When hexagonal potassium phosphide (K₃P) in P6₃/mmc is calculated with DFT (PBEsol), the unit cell dimension a is 5.636 Å, the cell length c is 9.971 Å, the calculated density is 1.796 g/cm³ and the mean distance to the closest neighbouring atom is 3.270 Å. Experimentally, it has a = 5.691, c = 10.05 Å (powder, X-ray diffraction). When trigonal Al₃P₂As in P3m1 (-0.5% uniaxial strain parallel to [0001]) is calculated with DFT (PBEsol), the unit cell dimension a is 3.922 Å, the cell length c is 9.547 Å, the calculated density is 2.844 g/cm³, the mean distance to the closest neighbouring atom is 2.378 Å, the min. P–1NN distance is 2.363 Å and the maximum first-shell bond length around phosphorus is 2.387 Å. When GeSi7C8 in R3m (-1% uniaxial strain along [0001]) is calculated with DFT (PBE), the unit cell dimension a is 3.118 Å, the cell length c is 60.53 Å, the calculated density is 3.571 g/cm³, the mean distance to the closest neighbouring atom is 1.889 Å, the min. Ge–1NN distance is 1.931 Å and the maximum first-shell bond length around germanium is 1.988 Å. We ran DFT (PBEsol) on NiAs-type nickel(II) telluride in P6₃/mmc and found that its unit cell dimension a is 3.972 Å, its cell length c is 5.180 Å, its calculated density is 8.741 g/cm³, its mean distance to the closest neighbouring atom is 2.612 Å, its min. Te–1NN distance is 2.634 Å and its maximum first-shell bond length around tellurium is 2.634 Å. Measurements on NiTe (P63/mmc) find a = 3.98, c = 5.38 Å (NiAs type, X-ray diffraction) and a density of 8.47 g/cm³ (imgreite, calculated from X-ray cell). We ran DFT (PBE) on Si2GeSn in R3m (-0.5% uniaxial strain along [0001]) and found that its unit cell dimension a is 4.118 Å, its cell length c is 20.25 Å, its calculated density is 4.147 g/cm³, its mean distance to the closest neighbouring atom is 2.472 Å, its min. Ge–1NN distance is 2.410 Å and its maximum first-shell bond length around germanium is 2.591 Å. When a 2D form of Al₆Se₅S is calculated with DFT (PBEsol), the unit cell dimension a is 6.393 Å, the mean distance to the closest neighbouring atom is 2.406 Å, the geometric thickness (center to center of the outermost atoms) is 4.979 Å, the min. S–1NN distance is 2.327 Å and the maximum first-shell bond length around sulfur is 2.327 Å. We ran r2SCAN meta-GGA on La4LuSc3O12 in P-1 (+2% uniaxial strain along [001]) and found that its unit cell dimension a is 5.683 Å, its b-axis lattice constant is 5.835 Å, its cell length c is 8.346 Å, its calculated density is 6.344 g/cm³, its mean distance to the closest neighbouring atom is 2.171 Å and its min. La–1NN distance is 2.377 Å. When trigonal Ga₄TeSe₂S in P3m1 is calculated with PBE+D3(BJ), the unit cell dimension a is 3.812 Å, the cell length c is 15.84 Å, the calculated density is 4.968 g/cm³ and the mean distance to the closest neighbouring atom is 2.466 Å. When monoclinic V₂Ti₂Si₃Ge in Pm is calculated with r2SCAN meta-GGA, the unit cell dimension a is 4.907 Å, the b-axis lattice constant is 3.641 Å, the cell length c is 6.358 Å, the calculated density is 5.184 g/cm³, the mean distance to the closest neighbouring atom is 2.459 Å and the angle between the a and c axes of the conventional cell is 91.43 deg. We ran DFT (PBEsol) on orthorhombic Al₂GaN₃ in Immm and found that its unit cell dimension a is 2.905 Å, its b-axis lattice constant is 4.107 Å, its cell length c is 8.719 Å, its calculated density is 5.290 g/cm³ and its mean distance to the closest neighbouring atom is 2.030 Å. We ran r2SCAN meta-GGA on monoclinic InAlN₂ in Cm (-0.75% (001) biaxial strain) and found that its unit cell dimension a is 12.03 Å, its b-axis lattice constant is 3.278 Å, its cell length c is 5.799 Å, its calculated density is 5.553 g/cm³, its mean distance to the closest neighbouring atom is 1.953 Å and its min. In–1NN distance is 2.096 Å. When monoclinic Sn₂S₃Se in P2₁/m is calculated with PBE+D3(BJ), the unit cell dimension a is 6.413 Å, the b-axis lattice constant is 3.708 Å, the cell length c is 11.71 Å, the calculated density is 4.920 g/cm³, the mean distance to the closest neighbouring atom is 2.604 Å and the angle between the a and c axes of the conventional cell is 90.00 deg. When δ-gallium selenide is calculated with r2SCAN+D3(BJ), the unit cell dimension a is 3.755 Å, the cell length c is 32.07 Å, the calculated density is 5.045 g/cm³, the mean distance to the closest neighbouring atom is 2.444 Å, the min. Se–1NN distance is 2.456 Å and the maximum first-shell bond length around selenium is 2.457 Å. Experimentally, it has a = 3.755, c = 31.99 Å (δ, single crystal, X-ray diffraction). Experimentally, GaSe (hexagonal, layered) has a density of 5.03 g/cm³. We ran PBE+D3(BJ) on 1T-platinum diselenide in P-3m1 (at 2 GPa) and found that its unit cell dimension a is 3.759 Å, its cell length c is 4.710 Å, its calculated density is 10.17 g/cm³, its mean distance to the closest neighbouring atom is 2.518 Å, its min. Se–1NN distance is 2.518 Å and its maximum first-shell bond length around selenium is 2.518 Å. Experimentally, PtSe2 (CdI2 type, P-3m1) at ambient pressure has a = 3.732, c = 5.072 Å. Experimentally, PtSe2 (P-3m1) at ambient pressure has a density of 9.53 g/cm³. We ran DFT (PBEsol) on monoclinic Ru₂GeSi in P2₁ (+4.5% uniaxial strain parallel to [100]) and found that its unit cell dimension a is 4.969 Å, its b-axis lattice constant is 4.681 Å, its cell length c is 4.708 Å, its calculated density is 9.187 g/cm³, its mean distance to the closest neighbouring atom is 2.409 Å and its min. Ge–1NN distance is 2.439 Å. We ran rVV10 on monoclinic FeVP₂S₆ in C2 (+1% (001) biaxial strain) and found that its unit cell dimension a is 5.906 Å, its b-axis lattice constant is 10.57 Å, its cell length c is 6.618 Å, its calculated density is 3.032 g/cm³, its mean distance to the closest neighbouring atom is 2.149 Å and its min. S–1NN distance is 2.054 Å. When monoclinic Mo₃W₂ in C2/m is calculated with r2SCAN meta-GGA, the unit cell dimension a is 13.04 Å, the b-axis lattice constant is 4.469 Å, the cell length c is 2.742 Å, the calculated density is 13.77 g/cm³, the mean distance to the closest neighbouring atom is 2.736 Å and the angle between the a and c axes of the conventional cell is 98.00 deg. When orthorhombic InAg₂ in Amm2 is calculated with DFT (PBE), the unit cell dimension a is 4.716 Å, the b-axis lattice constant is 3.207 Å, the cell length c is 15.75 Å, the calculated density is 9.219 g/cm³ and the mean distance to the closest neighbouring atom is 2.945 Å. When ZrTi3Si4 in Pm (-2.4% biaxial strain in the (100) plane) is calculated with DFT (PBE), the unit cell dimension a is 5.166 Å, the b-axis lattice constant is 3.599 Å, the cell length c is 6.514 Å, the calculated density is 4.761 g/cm³, the mean distance to the closest neighbouring atom is 2.485 Å and the min. Si–1NN distance is 2.386 Å. We ran DFT (PBE) on monoclinic HfO2 in P21/c (+1% uniaxial strain along [010]) and found that its unit cell dimension a is 5.143 Å, its b-axis lattice constant is 5.260 Å, its cell length c is 5.323 Å, its calculated density is 9.843 g/cm³, its mean distance to the closest neighbouring atom is 2.095 Å and its min. O–1NN distance is 2.061 Å. In experiments on HfO2 (P21/c), a = 5.117, b = 5.175, c = 5.291 Å (on the paper's own axes). In experiments on unstrained HfO2 (monoclinic, baddeleyite type, P21/c), the density is 10.108 g/cm³ (298 K, X-ray density). We ran DFT (PBE) on Mn6Rh6NiGa2 in Fd-3m and found that its unit cell dimension a is 11.99 Å. We ran DFT (PBE) on tetragonal Ni₄PtPd₂Fe in P4mm (+2.25% uniaxial strain parallel to [001]) and found that its unit cell dimension a is 3.718 Å, its cell length c is 7.475 Å, its calculated density is 11.23 g/cm³, its mean distance to the closest neighbouring atom is 2.553 Å, its min. Pt–1NN distance is 2.595 Å and its maximum first-shell bond length around platinum is 2.797 Å. We ran r2SCAN+D3(BJ) on Sr2CuO2Br2 in I4/mmm (+1.5% uniaxial strain along [001]) and found that its unit cell dimension a is 3.966 Å, its cell length c is 17.52 Å, its calculated density is 5.191 g/cm³, its mean distance to the closest neighbouring atom is 2.477 Å, its min. Br–1NN distance is 3.094 Å and its maximum first-shell bond length around bromine is 3.140 Å. As measured, unstrained Sr2CuO2Br2 (I4/mmm) has a = 3.991, c = 17.136 Å (single crystal, single-crystal X-ray diffraction). We ran PBE+U on Cr2Al4O9 in Pbam and found that its unit cell dimension a is 7.039 Å, its b-axis lattice constant is 8.153 Å and its cell length c is 5.754 Å.